Simulation summary

Al8Ru5CoPt2 (I4/mmm), -2% biaxial strain in the (100) plane by CHGNet 0.3.0 (machine-learned potential) -> mean atomic volume 13.4 Å³/atom
CuPtF4 (Immm) by r2SCAN meta-GGA -> magnetic moment per atom 0.11 μB/atom
RhTeBr (P3m1) by DFT-LDA -> modulus of rigidity (Hill average) 17.54 GPa, E_Hill 45.31 GPa, elastic stiffness c11 104.3 GPa, elastic stiffness c12 39.08 GPa, elastic stiffness c13 23.61 GPa
Rh7Au (Fm-3m), -1.2% uniaxial strain along [110] by r2SCAN meta-GGA -> density of states within about 0.2 eV of the Fermi energy 1.582 states/eV per atom, strain-induced change in total energy 2.217 meV atom⁻¹, applied uniaxial stress (σ > 0 for tension) -4.377 GPa
PbCuSiP3 (Cm) by r2SCAN meta-GGA -> density ρ 5.204 g/cc, ⟨d_NN⟩ 2.317 angstrom, cell parameter a 6.785 angstrom, unit-cell parameter b 11.59 angstrom, c 6.807 angstrom, β (conventional cell) 110.9 °
AlCu2Pt (P4/mmm) by DFT (PBEsol) -> elastic Debye temperature θ_D 343.3 K
Co2Ni3Pt5Cu6 (P1), P1 order with 47% unlike pairs by r2SCAN meta-GGA -> magnetic moment per atom 0.43 μB/atom
AsVO4 (I41/a) by r2SCAN meta-GGA -> CBM effective mass 0.85 mₑ
Ni2ZrGe (P63/mmc), +0.8% biaxial strain in the (0001) plane by r2SCAN meta-GGA -> density of states within about 0.2 eV of the Fermi energy 0.678 states/eV per atom, strain-induced change in total energy 1.913 meV atom⁻¹, avg. in-plane stress (+ = tension) 2.848 GPa
GaAlIn2Zr4 (Cmmm), -2% biaxial strain in the (001) plane by HSE06 hybrid DFT (remark: doubtful) -> strain-induced change in total energy 12.10 meV atom⁻¹
Pb4CdTe2Se3 (Cm) by PBE0 -> calculated band gap E_g 1.62 eV
CdCa2O2I2 (C2/m) by r2SCAN meta-GGA -> density ρ 4.711 g/cc, ⟨d_NN⟩ 2.463 angstrom, cell parameter a 12.15 angstrom, unit-cell parameter b 4.020 angstrom, c 8.250 angstrom, β (conventional cell) 123.2 °
Al8PtIrFe6 (I4/mmm) by DFT (PBEsol) -> density of states within about 0.4 eV of the Fermi energy 0.839 states/eV per atom, spin polarization near the Fermi level -47.10 %, largest local magnetic moment (spin contribution) 0.733 Bohr magnetons, orbital magnetic moment of the most magnetic element 0.031 Bohr magnetons
PtCo6Ge4 (P3m1) by HSE06 hybrid DFT -> density of states within about 0.4 eV of the Fermi energy 0.259 states/eV per atom, spin polarization near the Fermi level -8.62 %, largest local magnetic moment (spin contribution) 1.984 Bohr magnetons
C2H6Hg (P21/c), +3.38% shear strain between [001] and [010] by HSE06+D3 (remark: doubtful) -> harmonic mean of the directional hole effective masses 1.946 mₑ
C18H16S2 (P21/c) by TASK (remark: doubtful) -> harmonic mean of the directional hole effective masses 2.930 mₑ
PbIn4Ge3Te4 (Pm), +2.25% biaxial strain in the (001) plane by PET-OMat-S+D3(BJ) (machine-learned potential) -> strain-induced change in total energy 7.150 meV atom⁻¹, avg. in-plane stress (+ = tension) 1.491 GPa
L12 Fe3Ga (Pm-3m), -2.25% uniaxial strain along [111] by r2SCAN+rVV10 -> mean atomic volume 11.8 Å³/atom [experiment: unstrained Fe3Ga (Pm-3m): volume = 12.67 Å³/atom (diffraction)]
Fe5Si (P-62m) by MVS -> density of states within about 0.2 eV of the Fermi energy 0.855 states/eV per atom, spin polarization near the Fermi level -64.80 %, largest local magnetic moment (spin contribution) 2.529 Bohr magnetons
Fe3Al2 (Fdd2), -2.4% biaxial strain in the (010) plane by PET-OMat-S (machine-learned potential) -> mean atomic volume 12.1 Å³/atom
ZnSnHfN (Cmcm) by HISS -> calculated band gap E_g 0.00 eV
Ga4ZnMnO8 (F-43m) by HSE06 hybrid DFT -> largest local magnetic moment (spin contribution) 4.525 Bohr magnetons
RuZrSi4C6 (Pmm2) by PBEsol+DMFT -> calculated band gap E_g 0.00 eV
AuAg7Ca2P4 (Pm), -1.2% biaxial strain in the (001) plane by mBEEF -> density of states within about 0.4 eV of the Fermi energy 0.155 states/eV per atom
MgScNO (Pbcm), at 4.5 GPa by DFT (PBEsol) -> CBM effective mass 0.60 mₑ
In3GaTe3Se (Cm), +1.5% uniaxial strain along [010], other dimensions held by r2SCAN meta-GGA -> density of states within about 0.2 eV of the Fermi energy 0.395 states/eV per atom, strain-induced change in total energy 1.148 meV atom⁻¹, applied uniaxial stress (σ > 0 for tension) 0.982 GPa
HfV2C2 (Immm) by DFT (PBEsol) -> density of states within about 0.2 eV of the Fermi energy 0.341 states/eV per atom
montroydite (mercury oxide) (Pnma), -2.4% biaxial strain in the (010) plane, other dimensions held by HSE06+D3 -> ⟨d_NN⟩ 2.030 angstrom, shortest bond length from Hg to its first coordination sphere 2.030 angstrom, d_max from Hg to its first coordination shell 2.033 angstrom
Ni2MnAs (P4/mmm) by PET-OMat-S (machine-learned potential) -> mean atomic volume 12.1 Å³/atom
ZnBeSeTe (Pmm2), -2% biaxial strain in the (010) plane by r2SCAN meta-GGA -> mean atomic volume 22.0 Å³/atom
YbNaCs2F6 (Fm-3m) by DFT (PBEsol) -> bulk modulus B_0 38 GPa
CsGeSbI6 (P312) by DFT (PBEsol) -> modulus of rigidity (Hill average) 3.39 GPa, E_Hill 9.14 GPa, elastic stiffness c11 17.51 GPa, elastic stiffness c12 8.99 GPa, elastic stiffness c13 8.02 GPa